RbLuSe2 (R-3m): calculated and measured properties

Lattice constant a
- calculated, DFT-PBEsol: 4.097 Å
- calculated, DFT-PBE: 4.164 Å
- lab: 4.129 Å (153 K, diffraction)

Lattice constant c
- calculated, DFT-PBEsol: 23.56 Å
- calculated, DFT-PBE: 23.93 Å
- lab: 23.614 Å (153 K, diffraction)

Volume
- calculated, PW91: 29.92 Å³/atom
- calculated, SevenNet-0+D3(BJ) (machine-learned potential): 28.85 Å³/atom
- calculated, vdW-DF: 31.41 Å³/atom
- calculated, DFT-PBEsol: 28.55 Å³/atom
- calculated, MACE-MPA-0 (machine-learned potential): 30.04 Å³/atom
- calculated, PBE+D3(BJ): 28.94 Å³/atom
- calculated, DFT (LDA): 27.27 Å³/atom
- calculated, DFT-PBE: 29.96 Å³/atom
- calculated, DFT-r2SCAN: 29.43 Å³/atom
- calculated, revPBE+D3: 30.09 Å³/atom
- calculated, HSEsol: 28.65 Å³/atom
- calculated, r²SCAN+rVV10: 28.88 Å³/atom
- calculated, SevenNet-0 (machine-learned potential): 30.04 Å³/atom
- calculated, PET-OMAD-S (machine-learned potential): 28.71 Å³/atom
- lab: 29.06 Å³/atom (153 K, diffraction)